Simulation summary

When C6H4Br2O2Te in Pc, No. 7 is calculated with HSE06+D3, the calculated smallest direct gap is 3.196 eV. When NaAg3ZrSe2S2 in Cmm2, No. 35 is calculated with r²SCAN0+SOC, the calculated smallest direct gap is 3.568 eV and the median energy of optical transitions is 7.219 eV. We ran TPSSh on LiAgB2S4 in I-4, No. 82 (+3.38% shear strain between [110] and [001]) and found that its calculated smallest direct gap is 3.228 eV. We ran HSE06 on α-vanadia in Pmmn, No. 59 (+4.5% shear strain between [001] and [010]) (remark: doubtful: it relaxed to a cell whose proportions differ from the given one's by over 8%) and found that its calculated smallest direct gap is 4.000 eV, its strain energy per atom is 1.837 meV/atom and its τ_shear is 0.954 GPa. Experiment gives unstrained V2O5 (Pmmn) a smallest direct gap of 2.3 eV (powder, diffuse reflectance). We ran HSE06 on InAl4As4Sb in I-4m2 and found that its calculated smallest direct gap is 1.639 eV. When MgCdZn2S4 in I-42m, No. 121 (+2.25% biaxial strain in the (001) plane, other dimensions held) is calculated with HSE06, the calculated smallest direct gap is 2.996 eV, the direction-averaged hole mass mh (harmonic mean) is 0.478 m_0, the strain energy per atom is 8.804 meV/atom and the average in-plane stress (σxx + σyy)/2 (tensile > 0) is 2.901 GPa. We ran DD-r²SCANH on hexagonal La2O3 in P-3m1 (+3% shear strain between [1-100] and [0001]) and found that its calculated smallest direct gap is 6.173 eV. Experiment gives La2O3 (C-form, Ia-3) an optical gap of 5.6 eV (film, onset of strong absorption, UV absorption edge). We ran PBEsol on NaBiS2 in I41/amd (+1% uniaxial strain along [110], other dimensions held) and found that its calculated smallest direct gap is 0.891 eV. Measurements on NaBiS2 (alloy, Fm-3m) find a band gap of 1.4 eV (nanostructure, optical absorption). When NaScS2 in R-3m, No. 166 (-1.5% uniaxial strain along [11-20]) is calculated with GW (G0W0@HSE06), the calculated smallest direct gap is 4.651 eV. We ran DD-r²SCANH on KTaO3 (potassium tantalum oxide) in Cmmm, No. 65 and found that its calculated smallest direct gap is 4.986 eV. In experiments on KTaO3 (Pm-3m), the smallest direct gap is 4.15 eV (295 K, spectroscopic ellipsometry). When Mg2Ge2BiSb3 in C2, No. 5 is calculated with HSE06, the calculated smallest direct gap is 0.604 eV. We ran HSE06+D3(BJ) on C4H12CdI2N4O4 in Fdd2, No. 43 and found that its calculated smallest direct gap is 4.817 eV. When C4H8N2O2Se in P-1, No. 2 (+1.5% uniaxial strain along [010]) is calculated with DSH, the calculated smallest direct gap is 5.152 eV. When β-krypton(II) fluoride in P42/mnm, No. 136 is calculated with HSE06+D3(BJ), the calculated smallest direct gap is 5.125 eV. We ran evGW0@r²SCAN on Ga2TeS in R3m, No. 160 (-1% uniaxial strain along [1-100]) and found that its calculated smallest direct gap is 1.774 eV. When Ba2CdWO6 in Fm-3m, No. 225 (on the lattice of Ba2ZnWO6) is calculated with RS-DDH, the calculated smallest direct gap is 5.089 eV.